Calculated properties

K3Sc3Se2STe3 [Cm], +1.6% uniaxial strain along [100]; GGA-PBEsol; lowest optical phonon at the zone centre (negative if imaginary): 79.38 cm⁻¹
MgAs2O6 [P-31m], -0.8% uniaxial strain along [11-20]; GGA-PBEsol; energy relative to the unstrained cell: 0.595 meV/atom; uniaxial stress, positive in tension: -2.367 GPa
Nb4Cu [Fmmm, No. 69]; GGA-PBEsol; elastic Debye temperature: 319.7 K
Hf2Ta3Pt [R-3m, No. 166]; HSEsol (remark: without LO-TO splitting); top optical phonon: 249 cm⁻¹
BaSrSi [Pnma, No. 62]; r²SCANh; computed band gap: 0.54 eV
PbMgC2O6 [R-3]; r²SCAN; volume: 11.6 Å³ per atom
Sc3SiC [Pm-3m, No. 221]; SevenNet-l3i5 (machine-learned potential); volume: 17.5 Å³ per atom
Y3Pt2CuAl3 [P-62m, No. 189]; GGA-PBEsol; resistivity at 300 K: 27.4 μΩ cm
Rh5Co [P4/mmm, No. 123]; PET-OMat-S (machine-learned potential); shear modulus (Hill average): 134.4 GPa; Young's modulus (Hill average): 328.2 GPa; elastic constant C11: 396.4 GPa; elastic constant C12: 64.06 GPa; elastic constant C13: 132.6 GPa; elastic constant C33: 316.1 GPa
NiAu2Zn [Pmmm, No. 47]; r²SCAN; density of states within about 0.2 eV of the Fermi level: 0.480 states/eV per atom; mean Fermi velocity: 6.224 10⁵ m/s
cubic lutetium dihydride; HSE06 (remark: without LO-TO splitting); top optical phonon: 1216 cm⁻¹ [experiment: highest zone-centre phonon 1200 cm⁻¹ (powder, Raman spectroscopy)]
Cd4S2SeTe [P-4m2, No. 115]; PET-MAD-S 1.6 (machine-learned potential); lowest optical phonon at the zone centre (negative if imaginary): 36.39 cm⁻¹; mean lattice thermal conductivity at 300 K: 5.017 W/(m K); lattice thermal conductivity across the c axis at 300 K: 5.258 W/(m K); lattice thermal conductivity along the c axis at 300 K: 4.535 W/(m K); mean lattice thermal conductivity at 300 K with a single isotope of each element: 5.114 W/(m K)
lonsdaleite germanium, +3% axial strain along [1-100] at fixed cross-section; HLE17; computed band gap: 0.00 eV
Ta5Cr [P4/mmm, No. 123]; LDA; density of states within about 0.2 eV of the Fermi level: 1.179 states/eV per atom
Cs2SnCl4Br2 [C2/m, No. 12]; r²SCAN; mean distance from the Sn site to its 6 nearest neighbours: 2.514 Å
CsNbCl6 (cesium hexachloroniobate(V)) [R-3, No. 148], at 6 GPa; GGA-PBEsol; volume: 22.5 Å³ per atom